As measured, NdPO4 (P21/c) has a formation enthalpy of -1965 kJ/mol (monazite, powder, 298.15 K, high temperature drop solution calorimetry). With revPBE+D3, we obtain for neodymium phosphate (NdPO₄) in P2₁/c a ΔHf of -2.9 eV/atom. Experimentally, GeO2 (P3121) has a = 4.987, c = 5.652 Å (α-quartz type, 299 K). Calculations on α-quartz germanium dioxide with B3LYP yield an a-axis length of 5.129 angstrom and a lattice parameter c of 5.748 angstrom. Measurements on HfV2 (Fd-3m) find a Debye temperature of 187 K (Laves phase, calorimetric). Calculations on C15 HfV2 in Fd-3m with r²SCAN yield a longitudinal sound speed of 4.23 km s⁻¹, a shear wave velocity of 1.95 km s⁻¹ and a Debye temperature TD of 254 K. Experiment gives Ba2MgWO6 (Fm-3m) a volume of 13.32 Å³/atom (diffraction). Calculations on cubic double perovskite barium magnesium tungstate with vdW-DF2 yield a volume of 14 Å^3/atom. Experiment gives ErPt3 (Pm-3m) a = 4.05 Å (ordered Cu3Au type). With HSE06, we obtain for ErPt3 in Pm-3m an a-axis length of 4.060 angstrom. With RPA, we obtain for Mn5Si3-type Y₅Si₃ (structure from r2SCAN relaxation) a binding energy per atom relative to free atoms of 5.14 eV/atom. Measurements on NaScSe2O6 (Pnma) find an optical gap of 5.5 eV (298 K, UV-vis diffuse reflectance). With G0W0@HSE06, we obtain for NaScSe₂O₆ in Pnma (structure from r2SCAN relaxation) a calculated min. direct gap of 7.04 eV. When NaCl (Fm-3m) is measured, the zone-centre LO phonon is 264 cm⁻¹ (cubic). Calculations on rock-salt NaCl in Fm-3m with r²SCAN+D4 yield a highest Γ phonon frequency (with NAC) of 265 cm^-1 and a zone-center LO phonon frequency of 265 cm^-1. When Li2In2SiSe6 (Cc) is measured, the volume is 25.07 Å³/atom (296 K, diffraction). With HSE06, we obtain for Li2In2SiSe6 in Cc a volume of 26 Å^3/atom. When GeS2 (P21/c) is measured, a = 6.695, b = 16.037, c = 11.423 Å (monoclinic layered, single crystal, 300 K, single-crystal X-ray diffraction, on the paper's own axes). With SCAN, we obtain for β-germanium disulfide an a-axis length of 6.777 angstrom, a lattice parameter b of 16.280 angstrom, a lattice parameter c of 11.902 angstrom and an angle β between lattice vectors a and c of 90.86 deg. When SrGeO3 (C2/c) is measured, the volume is 15.91 Å³/atom (293 K, diffraction). With BLYP, we obtain for strontium germanate (SrGeO₃) in Pm3̄m a volume of 12 Å^3/atom. Experiment gives Rh2CuSn (Fm-3m) a volume of 14.51 Å³/atom (diffraction). With HSE06+D3, we obtain for Heusler Rh2CuSn in Fm-3m a volume of 14 Å^3/atom. Experiment gives Cs2Ag2TiS4 (P42/mcm) a volume of 27.35 Å³/atom (153 K, diffraction). Calculations on Cs2Ag2TiS4 in P42/mcm with r²SCAN0 yield a volume of 28 Å^3/atom. In the lab, Y (P63/mmc) shows a longitudinal speed of sound of 4.28 km/s (α), a transverse speed of sound of 2420 m/s (α) and a Debye temperature of 214 K (298 K, calorimetric). Calculations on α-yttrium with rev-vdW-DF2 yield a longitudinal sound speed of 3.97 km s⁻¹, a shear wave velocity of 2.23 km s⁻¹ and a Debye temperature TD of 232 K. Measurements on KZnF3 (Pm-3m) find a static permittivity of 8.6 (single crystal, infrared reflectivity at room temperature). With PBE+D3, we obtain for cubic perovskite potassium zinc fluoride a static εr of 10. When PdSc (Pm-3m) is measured, a = 3.283 Å (experimental lattice constant quoted from earlier work). Calculations on B2 PdSc with PBEsol yield an a-axis length of 3.266 angstrom. With r²SCAN+U, with Er³⁺ and U = 5 eV, we obtain for W₂BiErO₉ in Pnma (structure from r2SCAN relaxation) a calculated VBM–CBM gap of 3.2 eV. When Pb3O4 (P42/mbc) is measured, the formation enthalpy is -718.6 kJ/mol (298 K, Kubaschewski thermochemical tables). With revPBE, we obtain for red lead (Pb₃O₄) a ΔHf of -0.9 eV/atom. As measured, SbSBr (Pnma) has a = 8.2, b = 3.95, c = 9.7 Å (diffraction, on the paper's own axes). With r²SCANh, we obtain for antimony sulfobromide (SbSBr) in Pnma an a-axis length of 8.515 angstrom, a lattice parameter b of 3.965 angstrom and a lattice parameter c of 10.045 angstrom. As measured, ZnSnSb2 (I-42d) has a = 6.273, c = 12.546 Å (chalcopyrite, 298 K). With PBE+D3, we obtain for chalcopyrite-type zinc tin antimonide an a-axis length of 6.290 angstrom and a lattice parameter c of 12.648 angstrom. In the lab, NaFeO2 (Pna21) shows a volume of 13.60 Å³/atom (diffraction). Calculations on NaFeO2 in Pna21 with HSE06 yield a volume of 14 Å^3/atom. When Ni3Ti (P63/mmc) is measured, the volume is 11.67 Å³/atom (diffraction). Calculations on eta-Ni₃Ti with optB88-vdW yield a volume of 12 Å^3/atom. In the lab, Ni2B (I4/mcm) shows a formation enthalpy of -63.8 kJ/mol (tetragonal, 298 K). Calculations on Ni2B in I4/mcm with rev-vdW-DF2 yield a ΔHf of -0.3 eV/atom. When RbBr (Fm-3m) is measured, the highest zone-centre phonon is 88 cm⁻¹ (film, far-infrared transmission). Calculations on B1 rubidium bromide with PBE (remark: without LO-TO splitting) yield an ω_max(Γ) of 76 cm^-1.